First-principles data

crystal & symmetry & case & functional & result & lab value \\
\hline
NiAs-type MgSe & P6$_{3}$/mmc & - & r²SCAN+rVV10 & lattice thermal conductivity along a at 300 K by the Boltzmann equation in r2SCAN 4.70 W/(m K); lattice thermal conductivity along b at 300 K by the Boltzmann equation in r2SCAN 4.70 W/(m K); lattice thermal conductivity along c at 300 K by the Boltzmann equation in r2SCAN 6.79 W/(m K); free path beyond which half of the heat is carried at 300 K by the Boltzmann equation in r2SCAN 12.6 nm; mean lattice thermal conductivity with one isotope of each element at 300 K by the Boltzmann equation in r2SCAN 5.59 W/(m K); share of the heat-carrying phonons' scattering that is by four-phonon collisions at 300 K by the Boltzmann equation in r2SCAN 8.5 % & - \\
chalcopyrite BeSiN$_{2}$ & I-42d & carriers: holes & PBEsol, with the gap widened to HSE06's & electronic permittivity with the gap widened to HSE06's 4.1; static permittivity with the gap widened to HSE06's 8.2 & - \\
Nb$_{13}$ScN(110) surface & P4/mmm & - & r2SCAN & work function 4.42 eV & - \\
CsCl-type CuPd(110) surface & - & - & r2SCAN & surface energy 1.64 J/m² & - \\
Mo$_{3}$ZnTe$_{4}$ & P-1 & - & r²SCANh & net moment 0.00 μB per atom & - \\
Ga$_{4}$Ge & R-3m & ISPIN = 1 & r²SCAN+rVV10 & density 6.53 g/cm³; cohesive energy 3.03 eV/atom; states at Fermi level 0.394 per eV per atom & - \\
PdSe$_{2}$(010) surface & Pnnm & - & r2SCAN & ionization potential 5.03 eV & - \\
Br3 Cl3 I1 Nb2 Ta1 Te1 & Cm, #8 & - & r2SCAN & electronic permittivity by r2SCAN 6.15 & - \\
Al$_{3}$Ga$_{3}$Os$_{5}$Ru$_{4}$Si$_{9}$ & P-1 & - & PBEsol & energy of formation -0.54 eV per atom & - \\
AlAg$_{2}$BO$_{4}$ & I-4 & - & strained cells' levels (r²SCAN, without spin-orbit coupling) & electrons' deformation potential 4.2 eV & - \\
Ta$_{5}$HfC$_{3}$ & P31m & - & r2SCAN & shear modulus 143 GPa; Young's modulus 360 GPa & - \\
NiTbSi$_{2}$ & Cmcm & - & r2SCAN & volume 16.2 Å³ per atom & volume = 16.24 Å³/atom (diffraction) \\